GFN1-xTB (tight binding) predicts that ordered InP0.875Sb0.125 (space group P-4m2) has a G_VRH of 21.31 GPa, a Young's modulus (Voigt–Reuss–Hill average) of 57.62 GPa, a single-crystal elastic constant C11 of 96.75 GPa, a single-crystal elastic constant C12 of 42.58 GPa, a single-crystal elastic constant C13 of 55.19 GPa and a single-crystal elastic constant C33 of 85.39 GPa. DFT-r2SCAN gives NaCaHfNbO6 (space group F-43m) a mass density of 5.539 g cm⁻³, a mean nearest-neighbour distance of 2.150 Å, a length of lattice vector a of 8.022 Å and a ⟨dNN⟩ (Ca site, 12-fold coordination) of 2.836 Å. DFT-PBEsol gives SrZnGe2O6 (space group R-3) a wavenumber of the lowest-lying optical phonon at the Brillouin zone centre (negative if imaginary) of 94.45 cm^-1, a mean electronic dielectric constant ε∞ of 3.433, a n_avg (long-wavelength limit, mean over directions) of 1.853 and a birefringence (ne − no) of -0.165. Experimentally, NbO2 (distorted rutile (alpha), I41/a) has a bulk modulus of 230 GPa (powder, equation of state from x-ray diffraction). DFT-HSE06 predicts that niobium dioxide (space group C2/m) has a bulk modulus B of 185 GPa.